Task: estimate the rVV10, Reuss's bound, as under hydrostatic pressure result for Y-124 (Cmmm).
Answer: bulk modulus 105 GPa
In experiments on it, the bulk modulus is 108.4 GPa (powder, synchrotron X-ray diffraction in helium at room temperature).

Q: What does r2SCAN give for triniobium octabromide (R$\bar{3}$m) (remark: in its own antiferromagnetic order)?
A: The net moment is 0.00 μB per atom.

Task: estimate the r2SCAN+D3 result for MnSn2 (I4/mcm).
Answer: spin moment of Mn 3.50 μB
Experiment gives MnSn2 (I4/mcm) an ordered moment of 2.33 μB (for Mn).

Task: estimate the r2SCAN+rVV10 result for Tl2Hg3Te4 (C2/c).
Answer: lattice constant a 12.718 Å, lattice constant b 7.432 Å, lattice constant c 13.809 Å and cell angle β 117.38 degrees

Q: What does revPBE, Reuss's bound, as under hydrostatic pressure give for gray antimony (Sb)?
A: The bulk modulus is 24 GPa.
Measurements on it find a bulk modulus of 38.2 GPa (rhombohedral).

Task: estimate the PBE result for chalcopyrite CGSe (I$\bar{4}$2d).
Answer: longitudinal speed of sound 4.30 km/s, transverse speed of sound 2.32 km/s and Debye temperature 270 K
When it is measured, the Debye temperature is 275 K (chalcopyrite).

Q: What does HSE06, corrected for spin-orbit coupling give for B3 beryllium telluride?
A: The computed least direct gap is 4.11 eV.
Experiment gives it a smallest direct gap of 4.1 eV (298 K).

Q: What does G0W0@r2SCAN give for Ba5Nb4O15 (P-3m1) (on the r2SCAN structure)?
A: The computed least direct gap is 4.51 eV.
When it is measured, the smallest direct gap is 3.9 eV (powder, diffuse reflectance).

Task: estimate the HSE06 result for silver indium ditelluride (I$\bar{4}$2d).
Answer: energy of formation -0.42 eV per atom
In the lab, it shows a formation enthalpy of -123 kJ/mol, or -0.3187 eV/atom.

Task: estimate the vdW-DF-cx result for hexagonal lutetium manganite (P6$_3$cm).
Answer: elastic constant C33 355 GPa, elastic constant C44 94.7 GPa and elastic constant C66 53.1 GPa

Q: What does SCAN give for hcp scandium (P6$_3$/mmc)?
A: The volume is 24.9 Å³ per atom.
As measured, Sc (P63/mmc) has a volume of 24.97 Å³/atom (diffraction).

Q: What does revTPSS give for hauerite (manganese disulphide) (Pa$\bar{3}$)?
A: The spin moment of Mn is 4.05 μB.
In experiments on MnS2 (Pa-3), the ordered moment is 5 μB (pyrite, for Mn).

Q: What does r2SCAN+rVV10 give for CdI2-type titanium(II) chloride?
A: The lattice constant a is 3.571 Å and the lattice constant c is 5.891 Å.
When TiCl2 (P-3m1) is measured, a = 3.561, c = 5.875 Å.

Q: What does MS2 give for nickel monoboride (Cmcm)?
A: The volume is 7.9 Å³ per atom.
In experiments on it, the volume is 8.02 Å³/atom (diffraction).

Task: estimate the revPBE result for bismuth orthogermanate (I$\bar{4}$3d).
Answer: elastic constant C33 84.1 GPa, elastic constant C44 35.7 GPa and elastic constant C66 35.7 GPa
When it is measured, the C44 is 43.6 GPa (single crystal, 298 K).

Task: estimate the BEEF-vdW result for A15 IrV$_3$ (Pm$\bar{3}$n).
Answer: longitudinal speed of sound 6.16 km/s, transverse speed of sound 3.41 km/s and Debye temperature 471 K
Experimentally, it has a Debye temperature of 460 K (A15).

Task: estimate the PBEsol result for AgTi$_2$ (I4/mmm).
Answer: lattice constant a 2.899 Å and lattice constant c 11.854 Å
Experiment gives it a = 2.95 Å (MoSi2 type (C11b)).

Task: estimate the revPBE result for bismuth zinc oxyborate (Pba2).
Answer: bulk modulus 76 GPa

Q: What does BEEF-vdW, with its ensemble's spread give for niobium(V) fluoride (C2/m)?
A: The energy of formation is -3.20 eV per atom.
Experiment gives NbF5 (C2/m) a formation enthalpy of -1810 kJ/mol, or -3.127 eV/atom (298 K).

Q: What does r2SCAN give for elemental lithium (Im$\bar{3}$m)?
A: The isotropic shear modulus is 4.54 GPa, the isotropic Young's modulus is 12.2 GPa, the isotropic Poisson's ratio is 0.344, the elastic constant C11 is 14.3 GPa, the elastic constant C12 is 12.4 GPa and the elastic constant C13 is 12.4 GPa.
In experiments on Li (Im-3m), the shear modulus is 4.23 GPa (bcc), the Young's modulus is 11.7 GPa (bcc), the Poisson's ratio is 0.36 (bcc, polycrystal, derived from measured elastic moduli), the C11 is 13.1 GPa (A2, single crystal, 298 K, adiabatic) and the C12 is 11.44 GPa (bcc, single crystal, 298 K).

Q: What does r2SCAN's gap plus its shift to 300 K, by r2SCAN's harmonic phonons, and in part a learned potential's expansion of a structure that it relaxed and DFT didn't give for TiCu$_2$Rb$_2$S$_4$ (P4$_2$/mcm) (on the r2SCAN structure)?
A: The computed band gap is 1.65 eV.
In the lab, it shows an optical gap of 2.19 eV (at an unstated temperature, from optical measurements).

Q: What does LDA give for AgGaTe2 (I-42d)?
A: The lattice constant a is 6.193 Å and the lattice constant c is 12.027 Å.
Experiment gives AgGaTe2 (I-42d) a = 6.301, c = 11.96 Å (chalcopyrite, 298 K).

Task: estimate the PBE+U result for rutile NiF2 (P42/mnm).
Answer: energy of formation -2.34 eV per atom
As measured, NiF2 (P42/mnm) has a formation enthalpy of -159.5 kcal/mol (298 K).

Task: estimate the BEEF-vdW result for Pt$_2$Ce (Fd$\bar{3}$m).
Answer: energy of formation -1.03 eV per atom

Task: estimate the BLYP result for half-Heusler BiPdEr.
Answer: bulk modulus 71 GPa

Task: estimate the PBE0 result for Ba2YbTaO6 (Fm-3m).
Answer: spin moment of Yb 0.98 μB

Q: What does RPBE give for antifluorite dipotassium monoxide?
A: The volume is 24.4 Å³ per atom.
As measured, K2O (Fm-3m) has a volume of 22.22 Å³/atom (diffraction).

Task: estimate the r2SCAN0 result for bromargyrite (silver monobromide) (on the r2SCAN structure).
Answer: computed band gap 3.11 eV
As measured, it has a band gap of 2.5 eV (powder, UV-vis diffuse reflectance).

Q: What does B3LYP give for alpha-AgGaO2 (R-3m)?
A: The energy of formation is -1.34 eV per atom.

Q: What does PBE+D3 give for alpha-elemental bismuth?
A: The volume is 34.6 Å³ per atom.
Measurements on it find a volume of 35.39 Å³/atom (diffraction).

Task: estimate the QSGW with the vertex result for AsSeI (P2$_1$/c) (on the r2SCAN+rVV10 structure).
Answer: computed band gap 2.33 eV

Task: estimate the r2SCAN0 result for Ba$_3$P$_3$O$_{10}$Cl (Pca2$_1$) (on the r2SCAN structure).
Answer: computed least direct gap 8.12 eV